First-principles data

GGA-PBEsol run on C2Co4CuFeSc2 (#139), 8 GPa finished: lowest optical phonon at the zone centre (negative if imaginary) = 81.41 cm⁻¹
r2SCAN+rVV10 run on CuSn3O4 (Pmm2) finished: formation energy = -1.18 eV/atom
PBEsol+D3 run on BaF6Sn (#225), (001) in-plane biaxial strain of +0.8% (remark: without LO-TO splitting) finished: highest zone-center phonon frequency = 568 cm-1
vdW-DF-cx run on Mg2HfO4 (Pbam) (remark: doubtful: it includes the strain energy of another functional's geometry) finished: formation energy = -3.18 eV/atom
MACE-MPA-0 (machine-learned potential) run on CuRh3 (#123) (remark: without LO-TO splitting) finished: highest zone-center phonon frequency = 214 cm-1
rVV10 run on Ga2SeTe2 (#8) finished: formation energy = -0.26 eV/atom
LDA run on pyrite-type O2Pb finished: volume = 12.6 Å³/atom; vs observed: O2Pb (P42/mnm): volume 13.88 Å³/atom (diffraction)
PET-MAD-S 1.6 (machine-learned potential) run on Ge2Pb2Sn (#44) finished: shear modulus (Hill average) = 18.39 GPa, Young's modulus (Hill average) = 48.35 GPa, Poisson's ratio (Hill average) = 0.314, longitudinal speed of sound in a polycrystal = 3.135 km/s, transverse speed of sound in a polycrystal = 1.631 km/s, elastic Debye temperature = 170.1 K
rVV10 run on Bi2SSb2SeTe4 (#8), uniaxial strain ∥ [001]: +1% finished: lowest optical phonon at the zone centre (negative if imaginary) = 33.83 cm⁻¹
LDA run on AlB2Mn2 MAB phase (#65), uniaxial strain ∥ [100]: -1% finished: density of states within about 0.2 eV of the Fermi level = 0.646 states/eV per atom, spin polarisation near the Fermi level = 19.89 %, largest spin moment on one atom = 0.339 μB; vs observed: unstrained AlB2Mn2 (Cmmm): ordered moment 0.71 μB (for Mn, 1.6 K, neutron powder diffraction)
PET-MAD-S 1.6 (machine-learned potential) run on Ti3Ru (Immm), -2% biaxial strain in the (001) plane finished: volume = 15.5 Å³/atom
GAM run on NPtV3 (#221) (remark: without LO-TO splitting) finished: highest zone-center phonon frequency = 663 cm-1